Task: estimate the PBE result for VWN2 [P-6m2].
Answer: ΔE_f -0.7 eV/atom

Q: What does PBE give for Hf₂Ti₂C₃N [R3m, #160]?
A: The N(E) within ~0.4 eV of E_F is 0.189 states/eV per atom.

Q: What does MACE-MPA-0 (machine-learned potential) give for the (010) surface of ordered NiGe₀.₅Si₀.₅ [Pmn2₁, #31] (16.0 Å slab)?
A: The surface energy γ is 1.5 J/m².

Task: estimate the PBE+D3(BJ) result for a sheet of MoSSe [P63mc] (2 layers) (remark: doubtful).
Answer: EA 3.6 eV

Q: What does PBEsol give for HfTa₂NbC₄ [P2/m, #10]?
A: The lattice parameter along the a axis is 5.488 Å, the lattice parameter b is 3.166 Å and the cell parameter along the c axis is 5.490 Å.

Q: What does MEAM (force field) give for face-centered cubic Cu?
A: The mean atomic volume is 12 A^3/atom.
As measured, Cu (Fm-3m) has a volume of 11.50 Å³/atom (diffraction).

Q: What does r2SCAN give for ordered Cd₀.₈Zn₀.₂Te [R3m, #160]?
A: The ΔE_f is -0.6 eV/atom.

Q: What does LDA give for the (112̄0) surface of LiNbO3-type MgSiO₃ (7.3 Å slab)?
A: The calculated E_g^dir is 3.481 eV.
When bulk MgSiO3 (enstatite, Pbca) is measured, the band gap is 8.8 eV (300 K, normal-incidence specular reflectance).

Q: What does PBEsol give for the (100) surface of t-HfO₂ (9.0 Å slab)?
A: The calculated electronic band gap is 3.1 eV.
Experimentally, HfO2 (phase not stated) has a band gap of 6.0 eV (gate dielectric).

Q: What does PBEsol give for the (100) surface of ScNbO4 [Pmn21] (10.2 Å film)?
A: The EA is 4.4 eV.

Task: estimate the PBEsol result for BaSrTiSnO6 [Pmmm].
Answer: density 6.226 g cm⁻³, average nearest-neighbor distance 2.148 Å, lattice parameter along the a axis 4.030 Å, lattice parameter b 5.669 Å, cell parameter along the c axis 5.691 Å and mean bond length at the Ti site for 6-fold coordination 1.975 Å

Task: estimate the PBE result for the neutral point defect v_O in rutile IrO₂ (Ir-rich case, periodic cell with 24 atoms).
Answer: energy of formation 2.1 eV

Task: estimate the PBE result for the point defect Ga_Si in ordered RuGe₀.₇₅Si₀.₂₅ [R3, #146] (1 in every 4 substituted) (remark: doubtful: it includes the strain energy of another functional's geometry).
Answer: substitutional energy 0.6 eV

Task: estimate the PBEsol result for the neutral point defect Ge_Si in ZrSi₄GeN₈ [I4̄, #82] (28 atoms per supercell, pure elements as reference) (remark: doubtful: it includes the strain energy of another functional's geometry).
Answer: energy of formation 2.6 eV

Q: What does PBEsol give for Sc2AlInO6 [R3]?
A: The orientationally averaged effective hole mass (harmonic average) is 1.601 mₑ, the Hill-averaged shear modulus G_H is 81.58 GPa, the polycrystalline Young's modulus (Hill) is 214.1 GPa, the largest normal-mode wavenumber at the simulation cell's Brillouin-zone center is 644.4 cm⁻¹, the mixing enthalpy with respect to R3c ScInO₃ and R3c ScAlO₃ is 23.80 meV/atom and the ν (Hill average) is 0.312.

Q: What does PBE give for ZrTaC2 [P4/mmm]?
A: The lattice parameter along the a axis is 3.246 Å and the cell parameter along the c axis is 4.563 Å.